{"formula": "HfZrTiGeO8", "sg": "I-4", "case": "+1% equibiaxial strain in (001)", "xc": "PET-OMAD-S (machine-learned potential)", "volume [Å³/atom]": 10.5}
{"formula": "ordered Si0.5Ge0.5", "sg": "I-4m2", "case": "biaxially strained by -2.4% in the (001) plane, cell otherwise fixed", "xc": "DFT-PBEsol", "remark": "without LO-TO splitting", "highest phonon wavenumber at q = 0 (without LO–TO splitting) [cm⁻¹]": 498, "expt.": "Si0.5Ge0.5 (diamond-type random alloy, Fd-3m): highest zone-centre phonon 490 cm⁻¹ (film, 300 K, Raman scattering)"}
{"formula": "ordered MgGe0.5Si0.5N2", "sg": "Pc", "case": "uniaxially strained by +1.5% along [010]", "xc": "PET-OMat-S (machine-learned potential)", "ΔE vs. the undeformed cell [meV/atom]": 1.737, "uniaxial stress (tension positive) [GPa]": 3.335}
{"formula": "GaAlBSb3", "sg": "C222_1", "xc": "HSE06@PBE", "calculated lowest direct bandgap [eV]": 0.993}
{"formula": "lutetium nickel carbide (Lu4Ni2C5)", "sg": "Pmm2", "xc": "DFT-PBE", "lattice constant a [Å]": 3.514, "b-axis lattice constant [Å]": 11.39, "lattice constant c [Å]": 3.641}
{"formula": "NiRhAl2 intermetallic", "sg": "P4/mmm", "xc": "DFT-PBEsol", "density ρ [g/cc]": 7.169, "avg. NN distance r_NN [Å]": 2.514, "lattice constant a [Å]": 2.931, "lattice constant c [Å]": 5.813, "average of the 14 shortest interatomic distances from the Rh site [Å]": 2.720}
{"formula": "ordered AlP0.25As0.75", "sg": "P-43m", "case": "uniaxially strained by +1% along [001]", "xc": "GFN1-xTB (tight binding)", "volume [Å³/atom]": 21.6}
{"formula": "AuTe2I", "sg": "Pmma", "case": "-2.4% biaxial strain in the (001) plane", "xc": "DFT-PBE", "ΔE vs. the undeformed cell [meV/atom]": 6.849, "half-trace of the in-plane stress tensor (compression negative) [GPa]": -1.396}